We ran PBEsol on rhombohedral Ba2LaRuO6 (R-3, No. 148) (-2% uniaxial deformation along [11-20]) (remark: not the ground state) and found that its magnetic moment per atom is 0.30 μB per atom.

We ran rev-vdW-DF2 on Na2NiO2 (R-3m) (on the lattice of Ag2NiO2) and found that its magnetic moment per atom is 0.23 μB per atom.

We ran r²SCAN on full-Heusler Co2MnGa (+4.5% uniaxial deformation along [111]) and found that its magnetic moment per atom is 1.14 μB per atom. Experimentally, unstrained Co2MnGa (L21 full Heusler, Fm-3m) has a saturation moment per atom of 1 μB (single crystal, SQUID magnetometry).

When orthorhombic Eu2Ag2Al (Immm, No. 71) is calculated with BEEF-vdW, the magnetic moment per atom is 2.86 μB per atom.

We ran vdW-DF-cx on monoclinic MnRuAs4 (P2/m, No. 10) and found that its magnetic moment per atom is 0.17 μB per atom.

When LiRuF6 (R-3) is calculated with r2SCAN+SOC, the magnetic moment per atom is 0.37 μB per atom.

When tetragonal Co3Cu (I4/mmm, No. 139) is calculated with HSE06, the magnetic moment per atom is 1.49 μB per atom.

When tetragonal Co2NiMgN (P4/mmm, No. 123) is calculated with WC, the magnetic moment per atom is 0.42 μB per atom.

We ran HSE06 on Cu2NiPt (P4/mmm) (on the lattice of Cu2NiCo) and found that its magnetic moment per atom is 0.25 μB per atom.

When TiV2MoO6 (R3) is calculated with PBEsol+SOC, the magnetic moment per atom is 0.20 μB per atom.

When Fr2Mn2BrCl5 (Amm2) (+2.4% uniaxial strain along [100], other dimensions held) is calculated with AM05+U (remark: not the ground state), the magnetic moment per atom is 1.00 μB per atom.

When trigonal ZrVBr6 (P-31m, No. 162) (at p = 1.5 GPa) is calculated with vdW-DF2, the magnetic moment per atom is 0.00 μB per atom.